{"formula": "Ge2VBiS5", "sg": "P3m1", "case": "at 6 GPa", "xc": "rVV10", "volume [Å³/atom]": 19.8}
{"formula": "K2TeCl6", "sg": "Fm-3m", "xc": "DFT (PBEsol)", "volume [Å³/atom]": 28.7, "lab value": "volume = 28.96 Å³/atom (diffraction)"}
{"formula": "ordered In0.75Al0.25P0.75As0.25", "sg": "#38", "case": "at p = 1 GPa", "xc": "DFT (PBE)", "volume [Å³/atom]": 20.4}
{"formula": "TiWCo4", "sg": "F-43m", "case": "-3% uniaxial strain along [110]", "xc": "DFT (PBE)", "volume [Å³/atom]": 11.9}
{"formula": "CrTiCN", "sg": "#160", "xc": "DFT (PBE)", "remark": "not the ground state", "density of states within about 0.2 eV of the Fermi level [states/eV per atom]": 0.645, "mean Fermi velocity [10⁵ m/s]": 2.757, "spin polarisation near the Fermi level [%]": 43.58}
{"formula": "Al4Sr", "sg": "#139", "xc": "PET-MAD-S 1.6 (machine-learned potential)", "lowest optical phonon at the zone centre (negative if imaginary) [cm⁻¹]": 92.08}
{"formula": "Pt2NbS2Te4", "sg": "#156", "case": "+2% equibiaxial strain in (0001), other strain components zero", "xc": "DFT (r2SCAN)", "density of states within about 0.2 eV of the Fermi level [states/eV per atom]": 0.584}
{"formula": "AlB3N4", "sg": "Amm2", "xc": "rVV10", "remark": "doubtful", "hole mass (harmonic mean over directions) [m_e]": 1.331}
{"formula": "diamond cubic tin", "case": "uniaxial strain ε = -1.5% along [111]", "xc": "PBE+D3(BJ)+SOC", "density of states within about 0.2 eV of the Fermi level [states/eV per atom]": 0.065}
{"formula": "InBN2", "sg": "#155", "xc": "DFT-LDA", "density of states within about 0.4 eV of the Fermi level [states/eV per atom]": 0.133}
{"formula": "ZrTiCu2", "sg": "P4mm", "case": "+1% biaxial strain in the (001) plane, other dimensions held", "xc": "DFT (PBEsol)", "remark": "doubtful", "net moment [μB/atom]": 0.27}
{"formula": "Fe2Mn", "sg": "#164", "case": "(0001) in-plane biaxial strain of -4.5%", "xc": "MEAM (force field)", "lowest optical phonon at the zone centre (negative if imaginary) [cm⁻¹]": 81.38}
{"formula": "ordered Hf0.25Zr0.75O2", "sg": "#38", "case": "-3% equibiaxial strain in (001), other strain components zero", "xc": "vdW-DF-cx", "calculated band gap [eV]": 4.30}
{"formula": "rubidium silver bismuth chloride", "sg": "#225", "xc": "DFT (r2SCAN)", "hole mass (harmonic mean over directions) [m_e]": 0.420}
{"formula": "WMo3S8", "sg": "Imm2", "case": "-0.5% biaxial strain in the (010) plane", "xc": "PBE+D3(BJ)", "hole mass (harmonic mean over directions) [m_e]": 0.715, "energy relative to the unstrained cell [meV/atom]": 0.915, "mean in-plane stress, positive in tension [GPa]": -1.468}
{"formula": "AuAl2", "sg": "#140", "case": "(110) in-plane biaxial strain of +0.75%", "xc": "EAM (force field)", "volume [Å³/atom]": 18.7, "lab value": "unstrained AuAl2 (Fm-3m): volume = 18.00 Å³/atom (diffraction)"}